Computed values

- TiVO4 in Pnc2: WC volume 9.9 Å³ per atom
- rock-salt CsH in Fm-3m: PBEsol volume 30.5 Å³ per atom [experiment: volume = 32.40 Å³/atom (diffraction)]
- monoclinic In2GaAlSb2As2 in No. 8: PBE volume 29.8 Å³ per atom
- SrZn2AsSb in P3m1: PBEsol volume 24.2 Å³ per atom
- trigonal Cu2BrI in No. 156: SevenNet-0 (machine-learned potential) volume 25.5 Å³ per atom
- tetragonal PtIr2Au3 in No. 99: PET-MAD-S 1.6 (machine-learned potential) volume 16.1 Å³ per atom
- cubic ZnCd3O4 in No. 215: MACE-MPA-0 (machine-learned potential) volume 15.7 Å³ per atom
- orthorhombic Cd4ZnS2Se3 in No. 44: PET-OMAD-S (machine-learned potential) volume 25.4 Å³ per atom